Simulation summary

MnCuN [P4/nmm] (at 12 GPa) was studied in PBEsol, where its volume per atom equals 9.2 Å³ per atom. TaPtCu4 [F-43m] was studied in TM, where its enthalpy of formation equals -0.19 eV/atom. Within r2SCAN+rVV10, h-boron nitride [P6_3/mmc] (+1.5% shear strain between [11-20] and [1-100]) (remark: without LO-TO splitting) is found to have a highest Γ-point phonon frequency of 1381 cm-1. Experiment gives unstrained BN (hexagonal layered (h-BN), P63/mmc) a highest zone-centre phonon of 1365 cm⁻¹ (powder, Raman spectroscopy). SrAs2Sc2O7 [R32] was studied in PBEsol, where its directional harmonic mean hole mass ⟨1/mh*⟩⁻¹ equals 2.081 m₀, its arithmetic mean of the Voigt and Reuss shear moduli equals 12.57 GPa, its polycrystalline Young's modulus (Hill) equals 34.75 GPa, its elastic modulus C11 equals 97.14 GPa and its elastic modulus C12 equals 60.46 GPa. scheelite-type potassium pertechnetate [I4_1/a] was studied in PBEsol, where its volume per atom equals 16.8 Å³ per atom. Experiment gives it a volume of 16.99 Å³/atom (diffraction). Within HSE06, BeAg2GeO4 [I-4] (remark: doubtful: it includes the strain energy of another functional's geometry) is found to have an enthalpy of formation of -1.37 eV/atom. Sc2InYN4 [Cmmm] was studied in TM, where its electron effective mass m* equals 0.30 m₀. vanadium aluminum carbide MAX phase was studied in HSE06, where its electronic DOS in a window of about ±0.2 eV centered on the Fermi energy equals 0.417 states/eV per atom. La2Mn2O3Te2 [I4/mmm] (-2.4% biaxial strain in the (100) plane) was studied in PBEsol (remark: without LO-TO splitting), where its highest Γ-point phonon frequency equals 435 cm-1. TaAg2Cu3 [P4mm] was studied in HSE06, where its electronic DOS in a window of about ±0.2 eV centered on the Fermi energy equals 0.451 states/eV per atom. Within PBEsol, MoRuNiAl [F-43m] (on the lattice of TiRuNiAl) is found to have a magnetic moment of 0.24 μB/atom. ZrRuAl2 [F-43m] was studied in vdW-DF-cx, where its enthalpy of formation equals -0.52 eV/atom. In2Al2AsSb3 [P-4m2] was studied in r2SCAN, where its enthalpy of formation equals -0.29 eV/atom. W2Si3C5 [P3m1] was studied in LDA (remark: doubtful: it includes the strain energy of another functional's geometry), where its enthalpy of formation equals 0.21 eV/atom. Na2TlInF6 [R3] (+4.5% shear strain between [0001] and [11-20]) was studied in PBEsol, where its calculated minimum direct band gap equals 4.066 eV. Cu4TeSe5 [I4/m] was studied in optB88-vdW (remark: doubtful: it includes the strain energy of another functional's geometry), where its enthalpy of formation equals 0.02 eV/atom. Cs2KRhCl6 [Fm-3m] was studied in PET-MAD-S 1.6 (machine-learned potential), where its arithmetic mean of the Voigt and Reuss shear moduli equals 12.39 GPa, its polycrystalline Young's modulus (Hill) equals 31.08 GPa, its elastic modulus C11 equals 50.94 GPa, its elastic modulus C12 equals 6.12 GPa, its elastic modulus C44 equals 8.15 GPa and its Poisson's ratio from the Hill-averaged bulk and shear moduli equals 0.254. Si3C [R3m] (at 10 GPa) was studied in PBEsol, where its ρλ figure of merit for basal-plane transport equals 10.44 10⁻¹⁶ Ω m² and its c-axis resistivity–mean free path product equals 12.30 10⁻¹⁶ Ω m². TiRh2In [P4/mmm] was studied in MS-PBEl, where its volume per atom equals 15.7 Å³ per atom. TiSnO4 [I-4m2] (+1.5% biaxial strain in the (001) plane) was studied in HSE06+BSE, where its binding energy Eb of the lowest-energy direct exciton equals 0.742 eV, its spectral position of the lowest-energy bright exciton equals 3.469 eV and its n at 589 nm including e–h interaction equals 2.302. Within r2SCAN, Zn3TeS2 [I2_12_12_1] (+3% biaxial strain in the (001) plane) is found to have a lowest q = 0 optical phonon frequency ν_opt (minus sign if imaginary) of 54.05 cm-1. Within HSE06, NaPSSe2 [Immm] is found to have a lowest q = 0 optical phonon frequency ν_opt (minus sign if imaginary) of -42.79 cm-1. Ba3P2O2Te6 [P-3m1] was studied in MACE-MPA-0+D3(BJ) (machine-learned potential), where its lowest q = 0 optical phonon frequency ν_opt (minus sign if imaginary) equals -33.92 cm-1. Mg3TiPd4 [P4/mmm] was studied in PBEsol, where its volume per atom equals 15.6 Å³ per atom. BaHOBr [P6_3mc] was studied in HSEsol+SOC (remark: without LO-TO splitting), where its highest Γ-point phonon frequency equals 3781 cm-1. Within r2SCAN, CaFe2Si2 [I4/mmm] (-1% uniaxial strain along [100]) (remark: without LO-TO splitting) is found to have a highest Γ-point phonon frequency of 370 cm-1. indium monotelluride (InTe) [R-3m] was studied in PBE0, where its calculated E_gap equals 1.41 eV. As measured, InTe (I4/mcm) has a band gap of 0.22 eV (polycrystal, optical absorption). Within rVV10, TaHf2Mo3Al2 [C2] (on the lattice of TaNb2Mo3Al2) is found to have an electronic DOS in a window of about ±0.2 eV centered on the Fermi energy of 1.050 states/eV per atom. wurtzite InP [P63mc] was studied in HSE06 (remark: without LO-TO splitting), where its highest Γ-point phonon frequency equals 336 cm-1. In experiments on InP (zinc blende, F-43m), the highest zone-centre phonon is 302 cm⁻¹ (confocal micro-Raman). Within r2SCAN, AuCd2Ga [R3m] is found to have an electronic DOS in a window of about ±0.2 eV centered on the Fermi energy of 0.323 states/eV per atom, an average Fermi velocity of 11.22 10⁵ m/s, a Drude ħω_p (rms average over x, y and z) of 7.425 eV, an intraband plasma energy for polarisation parallel to the basal plane of 7.464 eV, a c-axis Drude plasma frequency of 7.346 eV and a ρ0λ averaged over transport directions of 11.06 10⁻¹⁶ Ω m². Within rSCAN, ZrNbAl4 [F-43m] is found to have an electronic DOS in a window of about ±0.2 eV centered on the Fermi energy of 0.370 states/eV per atom. CdSn3Se4 [Pm-3m] was studied in HSE06, where its electronic DOS in a window of about ±0.4 eV centered on the Fermi energy equals 0.091 states/eV per atom.